Crystal & Space group & System & Method & Remark & Result & experiment \\
\hline
Ti$_2$NbBi & Ama2 & - & r2SCAN meta-GGA & - & density 8.75 g/cm³; cohesive energy per atom 4.65 eV atom⁻¹; electronic density of states at the Fermi level N(E$_F$) 0.74 per eV per atom & - \\
K2VO(O2)2F & Pnma & - & HSE06 hybrid DFT & - & calculated direct gap E$_g$^dir 4.47 eV & - \\
MnRuRhGe & P4/nmm & double counting: fixed, kelvin: 600 & PBEsol+DMFT at 600 K with a fixed double counting, paramagnetic & - & band gap of the paramagnetic state from DMFT 0.0 eV; maximum persistent local magnetic moment along one axis in the paramagnetic state (DMFT) 3.7 μB; largest equal-time local moment ⟨m_z²⟩^(1/2) from dynamical mean-field theory (DMFT) 3.82 μB & - \\
EuYBrF$_4$ & I4/mmm & - & r2SCAN meta-GGA & the magnetic order is undecided & net spin moment 1.00 Bohr magnetons per atom & - \\
La$_3$Os & Pnma & - & r2SCAN meta-GGA & - & formation enthalpy -0.17 eV atom⁻¹ & - \\
BiCoO$_3$ & Pnma & treated as non-magnetic & r2SCAN+U & - & calculated electronic band gap 0.72 eV & BiCoO3 (tetragonal perovskite, P4mm): band gap 1.7 eV (powder, soft X-ray emission and absorption) \\
Na2Au3In & R-3m & - & DFT (PBE) & - & calculated electronic band gap 0.00 eV & - \\
CaLaV2O6 & P-1 & - & r2SCAN+U & - & V/N 11.5 Å³ per atom & - \\
CsCl$_2$F & P4/mmm & - & r2SCAN+rVV10 & - & formation enthalpy -1.62 eV atom⁻¹ & - \\
LiHoF$_4$ & P4/nbm & - & r2SCAN+rVV10 & - & density 6.05 g/cm³; signed distance to the hull of all other phases (positive above) 18 meV atom⁻¹ & LiHoF4 (scheelite, I41/a): density 5.72 g/cm³ \\
UAu$_2$Bi$_6$ & P-3m1 & - & r2SCAN meta-GGA & - & V/N 32.3 Å³ per atom & - \\
MoRhSi & Pnma & - & r2SCAN meta-GGA & - & formation enthalpy -0.58 eV atom⁻¹ & - \\
Na2B4O7 & P312 & - & DFT (PBE) & - & density 2.64 g/cm³; signed distance to the hull of all other phases (positive above) 34 meV atom⁻¹; cohesive energy per atom 6.10 eV atom⁻¹ & Na2B4O7 (amorphous): density 2.4 g/cm³ \\
MnF$_3$ & Imma & - & r2SCAN+U & - & density 3.37 g/cm³; signed distance to the hull of all other phases (positive above) 22 meV atom⁻¹; electronic density of states at the Fermi level N(E$_F$) 0.14 per eV per atom & MnF3 (triclinic, distorted rhombohedral, P-1): density 3.66 g/cm³ (powder, X-ray diffraction) \\
CsFeSiO$_4$ & P31c & - & r2SCAN+U & - & formation enthalpy -2.44 eV atom⁻¹ & - \\
Y$_2$Ta$_7$Ir$_3$B$_8$ & Pmmm & - & DFT (PBE) & - & formation enthalpy -0.76 eV atom⁻¹ & - \\
SmAl2Ge2 & P-3m1 & - & the Hubbard-I limit (on PBEsol, with multiplets scaled to measurement) & - & E(empty 4f) − E$_F$ 0.67 eV; valency of the lanthanide ion within Hubbard-I 3 & - \\
Eu$_2$YbAs$_2$ & R-3 & - & r2SCAN meta-GGA & - & formation enthalpy -1.36 eV atom⁻¹ & - \\
Li$_2$MgS$_2$ & P4$_2$/mcm & - & r2SCAN meta-GGA & - & formation enthalpy -1.46 eV atom⁻¹ & - \\
K$_3$MnO$_4$ & I-42m & - & r2SCAN+U & - & weight fraction released as O$_2$ in the first step 4.5 % & - \\
CaLa3C & P-3m1 & - & r2SCAN+rVV10 & - & V/N 31.8 Å³ per atom & - \\
CsPbPS$_4$ & Pnma & - & r2SCAN meta-GGA & - & formation enthalpy -0.85 eV atom⁻¹ & - \\
Ta2Si & I4/mcm & no spin & DFT (PBE) & - & V/N 16.2 Å³ per atom & - \\
Ta$_2$Te & P4/mmm & - & r2SCAN+rVV10 & - & density 12.54 g/cm³; signed distance to the hull of all other phases (positive above) 6 meV atom⁻¹; cohesive energy per atom 6.64 eV atom⁻¹; electronic density of states at the Fermi level N(E$_F$) 0.51 per eV per atom & - \\
Fe$_3$Se$_4$ & C2/m & - & r2SCAN meta-GGA & - & net spin moment 0.00 Bohr magnetons per atom & saturation moment per atom 0.0986 μB (ordered NiAs type) \\
ReAlSi & Fdd2 & - & r2SCAN meta-GGA & - & calculated electronic band gap 0.46 eV & - \\
Co5NbO8 & R-3m & - & r2SCAN meta-GGA & - & calculated electronic band gap 0.00 eV & - \\
MgRuSn$_4$ & I4/mcm & - & r2SCAN meta-GGA & - & net spin moment 0.00 Bohr magnetons per atom & - \\
ZrSeS & P3m1 & - & G0W0 with the Wannier-Mott model (from r2SCAN) & - & G0W0-BSE energy of the first direct exciton 2.21 eV & - \\
CaLa$_3$Co$_3$C$_3$ & Imm2 & - & r2SCAN meta-GGA & - & density 5.44 g/cm³; cohesive energy per atom 5.23 eV atom⁻¹; electronic density of states at the Fermi level N(E$_F$) 0.45 per eV per atom & - \\
MgZn$_2$S$_3$ & Imm2 & - & r2SCAN meta-GGA & - & density 3.38 g/cm³; signed distance to the hull of all other phases (positive above) 21 meV atom⁻¹; cohesive energy per atom 3.45 eV atom⁻¹ & - \\
Li$_3$Cu$_3$O$_4$ & Cmmm & - & r2SCAN meta-GGA & - & net spin moment 0.00 Bohr magnetons per atom & - \\